{"compound": "LaInSe₂", "space_group": "Pmn2₁", "method": "TM", "cell volume per atom [A^3/atom]": 26.2}
{"compound": "CaGaN", "space_group": "P4/nmm", "measured": "volume = 16.05 Å³/atom (diffraction)", "method": "MS-B86bl", "cell volume per atom [A^3/atom]": 16.5}
{"compound": "Ba₂V₂Se₂OF₂", "space_group": "I4/mmm", "method": "DFT-HSE06", "remark": "not the ground state", "cell volume per atom [A^3/atom]": 19.5}
{"compound": "K₂Ag₂Cd₂Se₃S", "space_group": "P1", "method": "optB88-vdW", "cell volume per atom [A^3/atom]": 27.4}
{"compound": "MgCd3SeTe3", "space_group": "P3m1", "system": "+0.75% uniaxial strain along [11-20]", "method": "rMS-RPBEl", "cell volume per atom [A^3/atom]": 34.1}
{"compound": "Ca2SnPtO6", "space_group": "C2/m", "method": "DFT-r2SCAN", "cell volume per atom [A^3/atom]": 11.9}
{"compound": "InAlPSb", "space_group": "Pmm2", "system": "under an applied pressure of 1.5 GPa", "method": "PBEsol+D3", "cell volume per atom [A^3/atom]": 25.8}
{"compound": "Cd₄PbS₅", "space_group": "R3m", "method": "PET-OMat-S (machine-learned potential)", "cell volume per atom [A^3/atom]": 27.9}
{"compound": "SrH₂S₂", "space_group": "P-3m1", "method": "HSE06+D3(BJ)", "cell volume per atom [A^3/atom]": 20.7}
{"compound": "ZnPd₃Cu₄", "space_group": "Im-3m", "method": "DFT-HSE06", "cell volume per atom [A^3/atom]": 13.4}
{"compound": "K₃O₄Cl", "space_group": "I4/mmm", "method": "DFT-r2SCAN", "cell volume per atom [A^3/atom]": 20.7}
{"compound": "TiCoCu", "space_group": "Cmcm", "method": "SevenNet-l3i5 (machine-learned potential)", "cell volume per atom [A^3/atom]": 12.7}